- Co2NiAl3 [#123]: PBEsol formation energy from the elements -0.63 eV per atom
- rock-salt LiF, -0.8% biaxial strain in the (110) plane: v2-sregTM calculated band-gap energy 9.46 eV; vs experiment: unstrained LiF (Fm-3m): band gap = 13.6 eV (direct, at zone centre)
- delta-AuSn: PBEsol in-plane ρ0 × λ (⊥ c) 10.50 10⁻¹⁶ Ω m², (ρλ)_c 12.16 10⁻¹⁶ Ω m²
- Ta2NbV3Mn6 [#65], +3% biaxial strain in the (010) plane: BLYP electronic density of states near the Fermi level (within about 0.4 eV) 0.577 states/eV per atom
- SrAgSi [#194], on the lattice of SrCuSi: r2SCAN (remark: without LO-TO splitting) highest phonon wavenumber at q = 0 (without LO–TO splitting) 380 cm^-1
- inverse Heusler Fe2CoGa: r2SCAN volume per atom 11.7 Å³ per atom; vs experiment: Fe2CoGa (Fm-3m): volume = 11.99 Å³/atom (diffraction)
- 2H-YCuO2: DD-r2SCANH+SOC calculated Eg (direct) 4.658 eV
- LiYTe2 [#164]: SG4 (remark: without LO-TO splitting) highest phonon wavenumber at q = 0 (without LO–TO splitting) 311 cm^-1